Calculated properties

With DFT-LDA, we obtain for Na2Mn2AsSb (P4mm) (-2.25% biaxial strain in the (001) plane, other dimensions held) a largest spin moment on one atom of 3.780 μB.
Calculations on Sb2STe2 (R3m) with revPBE+D3(BJ) yield a volume of 27.7 Å³ per atom.
With DFT (PBEsol), we obtain for orthorhombic LaAgSe2 (P2_12_12_1) a volume of 26.4 Å³ per atom.
Calculations on ZrMoTe4 (P-6m2) with rVV10 yield an energy of formation of -0.40 eV per atom.
Calculations on cubic Ag2O (Pn-3m) with r2SCAN meta-GGA (remark: without LO-TO splitting) yield a top optical phonon of 549 cm⁻¹. Experiment gives it a highest zone-centre phonon of 540 cm⁻¹ (powder, 300 K, far-infrared absorption).
With PBEsol+SOC, we obtain for a sheet of MoS2 (on the lattice of MoSe2) a calculated smallest direct gap of 1.308 eV.
Calculations on rhombohedral HgZnTe2 (R3m) with DFT-LDA yield a volume of 30.3 Å³ per atom.
Calculations on rutile RhO2 with DFT (PBEsol) yield a volume of 10.2 Å³ per atom.
Calculations on Zn2SnGeO6 (R3) (+2.25% biaxial strain in the (0001) plane) with DFT (PBEsol) yield a mean electron mass of 0.18 electron masses.
With MACE-MPA-0 (machine-learned potential), we obtain for monoclinic Ag2ZnO2 (P2_1/c) a shear modulus (Hill average) of 11.21 GPa, a Young's modulus (Hill average) of 32.02 GPa, a Poisson's ratio (Hill average) of 0.428, a longitudinal speed of sound in a polycrystal of 3.590 km/s, a transverse speed of sound in a polycrystal of 1.274 km/s and an elastic Debye temperature of 174.5 K.
Calculations on hexagonal Co2AgCu (P-6m2) with DFT (PBEsol) yield a lowest optical phonon at the zone centre (negative if imaginary) of 69.50 cm⁻¹.
Calculations on a sheet of In5GaSe6 (+4.8% biaxial strain in its plane) with DFT (PBE) yield an energy relative to the unstrained cell of 28.55 meV/atom and a mean in-plane stress, positive in tension of 2.609 N/m.
Calculations on tetragonal BaTiO3 (pressurized to 2 GPa) with GW (G0W0@PBE) yield a calculated smallest direct gap of 3.651 eV. When BaTiO3 (tetragonal, P4mm) at ambient pressure is measured, the smallest direct gap is 3.05 eV (single crystal, 298 K, from k^2 extrapolation, optical absorption edge).
With DFT (PBEsol), we obtain for hexagonal Sn3Ge3N8 (P-6) ((0001)-plane biaxial strain: -3%) an energy relative to the unstrained cell of 18.51 meV/atom and a mean in-plane stress, positive in tension of -7.122 GPa.
With SevenNet-l3i5 (machine-learned potential), we obtain for cubic Cs2TaCl6 (Fm-3m) a shear modulus (Hill average) of 2.89 GPa, a Young's modulus (Hill average) of 7.83 GPa, an elastic constant C11 of 11.73 GPa, an elastic constant C12 of 7.59 GPa, an elastic constant C44 of 3.62 GPa and a Poisson's ratio (Hill average) of 0.354.
With GFN1-xTB (tight binding), we obtain for hexagonal SiSn (P6_3mc) a shear modulus (Hill average) of 22.25 GPa, a Young's modulus (Hill average) of 59.76 GPa, an energy relative to the Pmm2 structure of 135.8 meV/atom, a Poisson's ratio (Hill average) of 0.343, a Vickers hardness (empirical estimate) of 3.360 GPa and a longitudinal speed of sound in a polycrystal of 4.581 km/s.